At the DFT-PBEsol level, trigonal C5Si7 in P3m1, No. 156 (under an applied pressure of 3 GPa) shows a cell parameter a of 3.109 Å, a c lattice constant of 16.51 Å, a calculated density of 3.084 g/cc, an average distance from each atom to its closest neighbor of 1.845 Å, a shortest Si–X distance (X in the first shell) of 1.874 Å and a longest center-to-vertex distance in the Si coordination polyhedron of 1.916 Å.

When PtAs2 (Pa-3) is measured, the formation enthalpy is -175.7 kJ/mol, or -0.6071 eV/atom (powder, 298 K, torsion effusion decomposition pressures). At the PBE+D3(BJ) level, PtAs2 in P-3m1 (started as P31m) shows an E_f of -0.20 eV/atom.

According to vdW-DF-C09, monoclinic NaAgO2 in C2/m, No. 12 (+4.5% [010]/[100] shear strain) (remark: without LO-TO splitting) has a highest phonon wavenumber at q = 0 (without LO–TO splitting) of 560 cm^-1.

At the DFT-PBEsol level, monoclinic Ti2NbVN4 in C2/m, No. 12 ((100)-plane biaxial strain: +1.6%) shows a density of states within about 0.2 eV of the Fermi energy of 0.488 states/eV per atom, a strain energy Es of 7.418 meV per atom and an average in-plane stress (σxx + σyy)/2 (tensile > 0) of 7.814 GPa.

According to DFT-PBEsol, monoclinic SnGeSi2O8 in Pm, No. 6 has a shortest Si–X distance (X in the first shell) of 1.780 Å and a longest center-to-vertex distance in the Si coordination polyhedron of 1.856 Å.

At the HSE06@PBE level, trigonal AlBN2 in P3m1, No. 156 ((0001)-plane biaxial strain: -3%) shows a calculated band gap of 4.72 eV.

According to RPBE, NaBiF4 in R-3m has a mean atomic volume of 16.6 Å³/atom.

At the GFN1-xTB (tight binding) level, Ga4NP3 in P-4m2 (+6.75% shear strain between [100] and [001]) shows a minimum optical phonon frequency ω_min at the Γ point (imaginary modes negative) of 76.43 cm^-1.

When unstrained SiO2 (rutile (stishovite), P42/mnm) is measured, the highest zone-centre phonon is 967 cm⁻¹ (Raman scattering). According to rigid-ion Morse (force field), hexagonal SiO2 (silica) in P6422, No. 181 ((0001)-plane biaxial strain: +3%) (remark: without LO-TO splitting) has a highest phonon wavenumber at q = 0 (without LO–TO splitting) of 1040 cm^-1.

At the PBE+D3(BJ) level, orthorhombic Sn3Ge3Si2 in Pmm2, No. 25 (uniaxially strained by -1% along [010]) shows a calculated band gap of 0.00 eV.

At the DFT (r2SCAN) level, rhombohedral In2GaAl2P5 in R3m, No. 160 (under uniaxial strain of +3.6% in the [1-100] direction, other dimensions fixed) shows a calculated band gap of 1.24 eV.

At the hybrid DFT (HSE06) level, tetragonal Li2NiH4 in I4/mmm, No. 139 (lattice fixed to that of Li2PdH4) shows a calculated minimum direct band gap of 2.448 eV.